Hf3ZrN4 (Pm-3m); PET-OMat-S (machine-learned potential); bulk modulus: 252 GPa
InGaSe2 (P4/mmm), (110) surface, 5.8 Å film; GGA-PBE; mean distance to the nearest neighbour: 2.763 Å; distance between the film's outermost nuclei: 3.157 Å; shortest distance between two atoms: 2.712 Å
hexagonal ferrous telluride (10-10) surface (P63/mmc, No. 194), film thickness 10.7 Å; DFT-LDA; calculated band gap: 0.0 eV
ilmenite-type zinc metagermanate, neutral V_{Zn} center, 40 atoms per supercell, pure elements as reference; AM05 (remark: doubtful: it includes the strain energy of another functional's geometry); formation energy: 6.2 eV
N5NbTi4 (100) surface (I4/m, No. 87), film thickness 6.8 Å; GGA-PBE; mean distance to the nearest neighbour: 2.003 Å; distance between the film's outermost nuclei: 6.014 Å; shortest distance between two atoms: 1.922 Å
Sn2GeSi (R3m), Bi substituting for Sn (next to 1 Ge and 3 Si), 1 in 14; PET-OMat-S (machine-learned potential); substitution energy: 0.8 eV
AlGaO3 (11-20) surface (R-3, No. 148), film thickness 9.8 Å; HSE06@PBE; calculated smallest direct gap: 4.066 eV [experimental value: AlGaO3 (alloy, R-3c): band gap 6.45 eV (film, XPS energy-loss onset)]
α-tungstia (P4/nmm, No. 129), biaxially strained by -1% in the (001) plane; revTPSS; calculated widest gap near the Fermi level: 0.539 eV; calculated gap between filled and empty levels: 0.539 eV [experimental value: unstrained WO3 (phase not stated): band gap 2.7 eV (indirect, approximate)]
Ge5Si (P3m1, No. 156), P_{Si} center, 1 out of 4; PBE+D3(BJ) (remark: doubtful: it includes the strain energy of another functional's geometry); substitution energy: 0.4 eV
CN3Ti4 (P4/mmm, No. 123), neutral C_{N} center (site 2 of 2), 32-site supercell; GGA-PBE; density of states within about 0.4 eV of the Fermi level: 0.355 states/eV per atom
AlN3ScY (P2/m, No. 10); GGA-PBEsol; mean distance from Al to its 6 nearest neighbours: 2.153 Å
ordered AlAs0.5Sb0.5 (R3m, No. 160); SCAN (remark: doubtful: it includes the strain energy of another functional's geometry); formation energy: -0.4 eV per atom
TlBiF4 (P21), neutral Tl-on-Bi antisite, 24-atom cell, from the pure elements; rSCAN (remark: doubtful: it includes the strain energy of another functional's geometry); formation energy: 2.3 eV
LaB5C (P4mm); GGA-PBE; elastic constant C33: 531.7 GPa; elastic constant C44: 97.60 GPa
orthorhombic palladium monosilicide (010) surface, film thickness 3.5 Å; GGA-PBE; mean distance to the nearest neighbour: 2.352 Å; distance between the film's outermost nuclei: 1.450 Å; shortest distance between two atoms: 2.352 Å
Si6CSnGe4 (Cm); SevenNet-0 (machine-learned potential); bulk modulus: 70 GPa
AlAsB2Sb2 (P3m1, No. 156), neutral V_{Al} center, 24-site supercell; GGA-PBEsol; mean outward shift of the defect site's first shell of neighbours: -0.243 Å; largest shift of a host atom: 0.303 Å
InGaAs2 (P3m1), (11-20) surface, 6.3 Å film; GGA-PBE; electron affinity: 4.3 eV
Al2Cl3F3 (Fmmm, No. 69); PW91 (remark: doubtful: it includes the strain energy of another functional's geometry); energy of mixing from AlF3 and AlCl3 in the Pm-3m structure: 80.53 meV/atom
AsBrSb4Te4, neutral V_{Te} center (site 1 of 4) in a sheet, 20-site supercell; GGA-PBE; calculated widest gap near the Fermi level: 0.248 eV; calculated gap between filled and empty levels: 0.248 eV
AgCsF3 (I4/mcm, No. 140), K_{Cs} center, 1 out of 6; PET-MAD-S 1.6 (machine-learned potential) (remark: doubtful); substitution energy: 0.2 eV
MgZn2Te3 (P3m1), neutral Zn vacancy (site 4 of 4), 36-atom cell; r²SCAN (remark: doubtful: the moment doesn't fit the electron count, so bands are partly filled on this k-mesh); net spin moment of the cell: 1.401 μB; largest spin moment on one atom: 0.184 μB
BaLi4N2 (110) surface (I41/amd, No. 141), film thickness 6.8 Å; PBE+D4; calculated band gap: 0.0 eV
BiSbSeTe2 (C2/m, No. 12), 2D form, N = 2 layers; DFT-LDA; electron affinity: 4.7 eV